Simulation summary

rhombohedral Ge3 Si7 (space group R3m, rhombohedral), +0.8% biaxial strain in the (010) plane
functional: GFN1-xTB (tight binding)
hole effective mass (harmonic mean over directions): 0.215 mₑ
strain energy per atom: 1.378 meV atom⁻¹
mean in-plane stress (negative in compression): 1.235 GPa

monoclinic Li1 O2 Sb1 (space group C2/c, monoclinic)
functional: SevenNet-l3i5 (machine-learned potential)
enthalpy of formation: -1.27 eV/atom

L10 CoPt (space group P4/mmm), at 3 GPa
functional: DFT (PBEsol)
DOS near E_F (about ±0.2 eV): 1.093 states/eV per atom
mean carrier speed at the Fermi energy: 3.927 10⁵ m/s
spin polarization P close to the Fermi level: -60.75 %
maximum local spin moment: 1.802 μ_B
isotropically averaged Drude plasma energy: 7.136 eV
in-plane Drude plasma frequency: 7.355 eV
measured: CoPt (P4/mmm): ordered moment = 1.7 μB (for Co, on a powder)

tetragonal As1 In6 P5 (space group P4̄m2, tetragonal)
functional: SevenNet-0 (machine-learned potential)
remark: without LO-TO splitting
maximum zone-center phonon frequency (no LO-TO splitting): 307 1/cm

tetragonal zirconium(II) hydride (space group I4/mmm, tetragonal), on the lattice of TiH2
functional: DFT (PBE)
DOS near E_F (about ±0.2 eV): 0.234 states/eV per atom
elastic constant C11: 382.6 GPa
elastic constant C12: 299.2 GPa
elastic constant C13: 326.2 GPa
elastic constant C33: 257.7 GPa
elastic constant C44: -17.47 GPa

hexagonal Cd2 Sn1 Ti12 Tl1 (space group P6̄m2, hexagonal), on the lattice of Ti12In2TlSn
functional: DFT (PBEsol)
DOS near E_F (about ±0.4 eV): 1.264 states/eV per atom

Pd5CuSn2 (space group Pmm2)
functional: DFT (PBE)
average volume per atom: 16.3 Å^3/atom

monoclinic Al1 Ga1 P2 (space group Cm, monoclinic), +2.4% uniaxial strain along [010]
functional: SevenNet-l3i5 (machine-learned potential)
strain energy per atom: 4.022 meV atom⁻¹
applied uniaxial stress (σ > 0 for tension): 2.571 GPa

Ni4GeSi3 (space group Pm), +3.38% shear strain between [001] and [100]
functional: r2SCAN meta-GGA
DOS near E_F (about ±0.2 eV): 0.282 states/eV per atom

Eu2Ni5Cu5 (space group Pmmm)
functional: PBE+U
enthalpy of formation: -0.10 eV/atom

tetragonal tantalum dioxide bromide (space group P4/mmm, tetragonal)
functional: r2SCAN meta-GGA
remark: doubtful: it includes the strain energy of another functional's geometry
enthalpy of formation: -2.34 eV/atom

CoPd (space group P3m1), +2.4% uniaxial strain along [0001], other dimensions held
functional: DFT (PBE)
mean nearest-neighbour (NN) spacing: 2.594 Å
shortest Co–X distance (X in the first shell): 2.454 Å
maximum first-shell bond length around cobalt: 2.704 Å

cubic tetrabromogermane (space group P4̄3m, cubic), +3% biaxial strain in the (001) plane
functional: DFT-LDA
strain energy per atom: 2.240 meV atom⁻¹
mean in-plane stress (negative in compression): 0.349 GPa

monoclinic C2 Si1 Ti1 (space group Cm, monoclinic)
functional: r2SCAN meta-GGA
average volume per atom: 11.7 Å^3/atom

cubic titanium(III) nitride (space group Fm3̄m, cubic), on the lattice of ZrN
functional: DFT (PBEsol)
DOS near E_F (about ±0.2 eV): 0.578 states/eV per atom
mean carrier speed at the Fermi energy: 5.530 10⁵ m/s
G_VRH: 87.05 GPa
aggregate Young's modulus Y (VRH): 196.3 GPa
elastic constant C11: 153.3 GPa
elastic constant C12: 55.20 GPa
measured: unstrained TiN (NaCl type, Fm-3m): Young's modulus = 390 GPa; unstrained TiN (cubic, Fm-3m): shear modulus = 192 GPa

hexagonal C2 Ta3 (space group P6₃/mmc, hexagonal)
functional: PET-MAD-S 1.6 (machine-learned potential)
average volume per atom: 13.3 Å^3/atom

hexagonal Mg1 Pb1 S1 Se1 (space group P6̄m2, hexagonal)
functional: rev-vdW-DF2
enthalpy of formation: -0.73 eV/atom

tetragonal Ge1 Hf1 O4 (space group P4̄2₁m, tetragonal)
functional: MACE-MPA-0 (machine-learned potential)
enthalpy of formation: -2.67 eV/atom

monoclinic Al1 N6 Sc5 (space group C2/m, monoclinic)
functional: DFT (PBEsol)
average volume per atom: 10.8 Å^3/atom

monoclinic Ag1 F8 Fe1 Rb4 (space group C2/m, monoclinic)
functional: DFT (PBEsol)
remark: not the ground state; doubtful
shortest Fe–X distance (X in the first shell): 1.908 Å

rhombohedral Cd2 S1 Se1 (space group R3m, rhombohedral)
functional: PBE0@PBE
calculated electronic band gap: 2.30 eV

InZnVO4 (space group P2221)
functional: r2SCAN meta-GGA
maximum local spin moment: 1.840 μ_B

tetragonal Mg1 O2 Zn1 (space group P4̄m2, tetragonal), +2.4% biaxial strain in the (001) plane, other dimensions held
functional: HSE06@PBE
calculated electronic band gap: 3.42 eV
measured: Mg1 O2 Zn1 (alloy, P63mc): band gap = 4.5 eV (film)

tetragonal Au3 Co3 Ru2 (space group P4mm, tetragonal)
functional: DFT (PBEsol)
a-axis length: 3.864 Å
unit-cell parameter c: 7.392 Å
mass density: 14.59 g/cm³
mean nearest-neighbour (NN) spacing: 2.556 Å
shortest Co–X distance (X in the first shell): 2.457 Å
maximum first-shell bond length around cobalt: 2.776 Å